Ba3CaGe2O8 (space group P-3m1) by rigid-ion Morse (force field) => cell volume per atom 16.4 Å³/atom
2H-WS2 (space group P63/mmc) by MACE-MPA-0+D3(BJ) (machine-learned potential) => cell volume per atom 17.9 Å³/atom [experiment: volume = 17.68 Å³/atom (diffraction)]
IrCo2PtAl4 (space group #166) by DFT (PBEsol) => magnetic moment 0.17 μ_B/atom
ScS (space group #194) by PET-OMat-S (machine-learned potential) => K0 91 GPa
CsScTe2 (space group Ama2) by WC => calculated lowest direct band-gap energy E_dir 1.563 eV
LaInAl2O6 (space group #155) by DFT (PBEsol) => theoretical density 6.416 g cm⁻³, mean distance to the closest neighbouring atom 1.971 Å, a-axis lattice constant 5.274 Å, c lattice constant 13.01 Å, average nearest-neighbor distance at the 3-coordinate In site 2.137 Å
HfTiFe3Sb2 (space group #8), Cm-ordered by DFT (PBEsol) => direction-averaged hole mass mh (harmonic mean) 0.623 mₑ, energy difference ΔE with respect to the R3m ordered configuration 10.68 meV atom⁻¹
AmCl2 (space group #14) by BLYP+U => largest local spin magnetic moment μ_spin 6.500 Bohr magnetons
RhNiSi3Ge (space group Cm) by optPBE-vdW (remark: doubtful: the average over energy may be far from the value at the Fermi level itself, and can even change the other way) => DOS within ~0.4 eV of EF 0.276 states/eV per atom
NiC2N2SeS (space group #8), ↑↑↓ by rev-vdW-DF2 => mean distance to the closest neighbouring atom 1.438 Å
Ba3OS2 (space group #164), P3m1-ordered, unlike-pair fraction 33% by DFT (PBEsol) => E − E(P-3m1 order, 33% unlike pairs) 0.000 meV atom⁻¹
In3BN2P2 (space group P3m1), at 3 GPa by DFT (r2SCAN) => calculated band gap 0.00 eV